At the r²SCAN level, TiSi2O6 (C2/m) shows a volume of 12.1 Å3/atom.

At the HSEsol level, LiCuCdGeS4 (I-4) shows a volume of 20.2 Å3/atom.

According to HSE, α-Si3N4 (P31c) has a volume of 10.4 Å3/atom. Experimentally, it has a volume of 10.49 Å³/atom (diffraction).

According to r²SCAN, Ca3B2N4 (R-3m) has a volume of 14.5 Å3/atom.